DFT results

- LaHAt2 [P63/mmc]: r²SCAN+D3(BJ) (remark: doubtful) mean electron effective mass 1.01 m_e
- TiW2 [Fd-3m, #227]: BLYP volume 18.0 Å³/atom
- CuIn2 [Fm-3m, #225]: LDA formation energy -0.05 eV/atom
- GaN4Sc2Y [Pmm2, #25]: PBEsol hole mass (harmonic mean over directions) 1.477 m_e, shear modulus (Hill average) 38.38 GPa, Young's modulus (Hill average) 105.5 GPa, Poisson's ratio (Hill average) 0.374, longitudinal speed of sound in a polycrystal 6.554 km/s
- digallium triselenide [I41md, #109], biaxial ε_∥ = +2.4%, (001) plane: HSE06 computed band gap 2.71 eV; vs measured: unstrained Ga2Se3 (β, Cc): band gap = 1.98 eV (300 K, electrical)
- Ni9In2Sb [P-3m1]: PET-OMat-S (machine-learned potential) bulk modulus 162 GPa
- Ag2ZnSe4 [I41/a]: HSE12 volume 21.8 Å³/atom
- barium hexafluorotitanate [Fm-3m, #225]: vdW-DF-cx (remark: without LO-TO splitting) highest zone-center phonon frequency 629 cm-1
- AuCu3In8 [Pm-3m, #221]: r2SCAN formation energy -0.13 eV/atom
- SeSn2 [Cmcm, #63], under an applied pressure of 2 GPa: optB86b-vdW volume 30.7 Å³/atom
- tetragonal scheelite BVO: PBEsol (remark: without LO-TO splitting) highest zone-center phonon frequency 809 cm-1; vs measured: BiVO4 (monoclinic scheelite (clinobisvanite), C2/c): highest zone-centre phonon = 826 cm⁻¹ (powder, Raman spectroscopy)
- yttrium indium oxide [Pnma, #62], under an applied pressure of 1.5 GPa: r2SCAN lattice constant a 5.801 Å, lattice constant b 8.075 Å, lattice constant c 5.470 Å, density 6.526 g/cm³, mean distance to the nearest neighbour 2.160 Å, shortest distance from In to its first shell of neighbours 2.127 Å
- Al3ZnP2 [C2/m]: PBEsol longitudinal speed of sound in a polycrystal 5.511 km/s, transverse speed of sound in a polycrystal 2.406 km/s, elastic Debye temperature 318.4 K
- LiScRhP [F-43m]: r2SCAN formation energy -0.94 eV/atom
- Se4VY [I41/a, #88]: AM05 (remark: doubtful: the cell is unstable against strain in DFT) elastic constant C11 96.02 GPa, elastic constant C12 56.38 GPa, elastic constant C13 50.28 GPa, elastic constant C33 79.84 GPa, elastic constant C44 10.74 GPa
- C54 titanium digermanide, biaxial ε_∥ = +1%, (001) plane: PBEsol+DMFT largest lasting moment of a d shell in the paramagnet 0.090 μB, largest instantaneous moment of a d shell 1.639 μB, mass enhancement of the quasiparticles 1.116